Computed values

Task: estimate the r²SCAN result for Ti2RhAl5 [Cmmm].
Answer: electron-phonon interaction constant lambda 0.352 and electron mean free path at 300 K 6.706 nm

Task: estimate the r²SCAN result for Sc4Sb3Se [Pm-3m].
Answer: electron-phonon interaction constant lambda 0.223 and electron mean free path at 300 K 9.623 nm

Task: estimate the r²SCAN result for SrCaAuAg [Amm2].
Answer: electron-phonon interaction constant lambda 0.292 and electron mean free path at 300 K 10.90 nm

Task: estimate the GGA-PBEsol result for vanadium monohydride (VH) [Cccm].
Answer: electron-phonon interaction constant lambda 0.302 and electron mean free path at 300 K 9.072 nm

Task: estimate the r²SCAN result for MgLuScIn [F-43m] (using the MgLaScIn cell parameters).
Answer: electron-phonon interaction constant lambda 0.234 and electron mean free path at 300 K 6.943 nm

In the lab, unstrained W (bcc, Im-3m) shows an electron–phonon coupling constant of 0.25.
Task: estimate the r²SCAN result for W [Im-3m] (+1.5% uniaxial strain along [110]).
Answer: electron-phonon interaction constant lambda 0.258 and electron mean free path at 300 K 19.05 nm

Task: estimate the GGA-PBEsol result for MgSc2In [Fm-3m].
Answer: electron-phonon interaction constant lambda 0.159 and electron mean free path at 300 K 7.522 nm

Task: estimate the r²SCAN result for MgPtZn [Amm2].
Answer: electron-phonon interaction constant lambda 0.285 and electron mean free path at 300 K 16.03 nm

Task: estimate the GGA-PBEsol result for Sc4O [Pm-3m] (remark: doubtful).
Answer: electron-phonon interaction constant lambda 0.920 and electron mean free path at 300 K 1.176 nm

Task: estimate the GGA-PBEsol result for V5NbC2N4 [Amm2] (using the Ta5NbC2N4 cell parameters).
Answer: electron-phonon interaction constant lambda 0.476 and electron mean free path at 300 K 3.595 nm

Task: estimate the GGA-PBEsol result for fluorite-type lutetium dihydride [Fm-3m].
Answer: electron-phonon interaction constant lambda 0.264 and electron mean free path at 300 K 12.03 nm

Q: What does r²SCAN give for TaWNb2P4 [Fmm2] (using the TaWMo2P4 cell parameters)?
A: The electron-phonon interaction constant lambda is 0.194 and the electron mean free path at 300 K is 13.58 nm.

Task: estimate the GGA-PBEsol result for V6PtZn [Pm-3] (remark: doubtful).
Answer: electron-phonon interaction constant lambda 0.961 and electron mean free path at 300 K 1.179 nm

Task: estimate the GGA-PBEsol result for MgZn [Cmmm].
Answer: electron-phonon interaction constant lambda 0.483 and electron mean free path at 300 K 12.25 nm

Task: estimate the r²SCAN result for CoSnSi [P21/m].
Answer: electron-phonon interaction constant lambda 0.399 and electron mean free path at 300 K 6.899 nm

Q: What does GGA-PBEsol give for VHf2NbC4 [Cmmm] (on the lattice of VTa2NbC4)?
A: The electron-phonon interaction constant lambda is 0.738 and the electron mean free path at 300 K is 4.098 nm.

Task: estimate the r²SCAN result for TaMoAs2 [Imm2] (+2% (100) biaxial strain, out-of-plane dimension fixed).
Answer: electron-phonon interaction constant lambda 0.320 and electron mean free path at 300 K 6.951 nm

When unstrained In (I4/mmm) is measured, the electron–phonon coupling constant is 0.805 (inversion of superconducting tunnelling spectra).
Task: estimate the GGA-PBEsol result for In [I4/mmm] (+1.5% biaxial strain in the (100) plane).
Answer: electron-phonon interaction constant lambda 0.962 and electron mean free path at 300 K 8.918 nm

Task: estimate the GGA-PBEsol result for IrGa2 [Immm] (using the IrAl2 cell parameters).
Answer: electron-phonon interaction constant lambda 0.555 and electron mean free path at 300 K 7.644 nm

In experiments on Pt (Fm-3m), the electron–phonon coupling constant is 0.6 (empirical, from tunnelling, Tc and specific heat).
Task: estimate the GGA-PBEsol result for Pt [Fm-3m].
Answer: electron-phonon interaction constant lambda 0.522 and electron mean free path at 300 K 6.013 nm

Q: What does GGA-PBEsol give for ZrSn2 [Fddd]?
A: The electron-phonon interaction constant lambda is 0.260 and the electron mean free path at 300 K is 12.78 nm.

Q: What does r²SCAN give for Lu2InGe [Amm2]?
A: The electron-phonon interaction constant lambda is 0.382 and the electron mean free path at 300 K is 6.282 nm.

Experiment gives unstrained Cu (Fm-3m) an electron–phonon coupling constant of 0.08 (femtosecond pump-probe reflectivity).
Q: What does GGA-PBEsol give for Cu [Fm-3m] (+1% biaxial strain in the (110) plane)?
A: The electron-phonon interaction constant lambda is 0.123 and the electron mean free path at 300 K is 39.90 nm.

Task: estimate the r²SCAN result for BaSrSnGe [Amm2].
Answer: electron-phonon interaction constant lambda 0.216 and electron mean free path at 300 K 9.287 nm

Experiment gives Mo (Im-3m) an electron–phonon coupling constant of 0.41 (bcc).
Task: estimate the r²SCAN result for Mo [Im-3m] (remark: doubtful: two programs disagree under PBEsol).
Answer: electron-phonon interaction constant lambda 0.420

Task: estimate the r²SCAN result for Sr2AuSi [Amm2].
Answer: electron-phonon interaction constant lambda 0.304 and electron mean free path at 300 K 6.861 nm

Q: What does GGA-PBEsol give for TaRuCoMg [F-43m] (remark: doubtful)?
A: The electron-phonon interaction constant lambda is 0.046 and the electron mean free path at 300 K is 37.84 nm.

Task: estimate the r²SCAN result for ScHfW4 [F-43m].
Answer: electron-phonon interaction constant lambda 0.222 and electron mean free path at 300 K 9.442 nm

Task: estimate the GGA-PBEsol result for CuAl5 [P-1] (using the AgAl5 cell parameters).
Answer: electron-phonon interaction constant lambda 0.568 and electron mean free path at 300 K 10.38 nm

Task: estimate the GGA-PBEsol result for HfWZr2C4 [Pmmm] (using the HfWTi2C4 cell parameters).
Answer: electron-phonon interaction constant lambda 0.604 and electron mean free path at 300 K 6.376 nm

Q: What does r²SCAN give for NiCu2Al3 [Cmmm]?
A: The electron-phonon interaction constant lambda is 0.217 and the electron mean free path at 300 K is 25.22 nm.

Task: estimate the r²SCAN result for Ti2MoAu [Ama2].
Answer: electron-phonon interaction constant lambda 0.561 and electron mean free path at 300 K 2.519 nm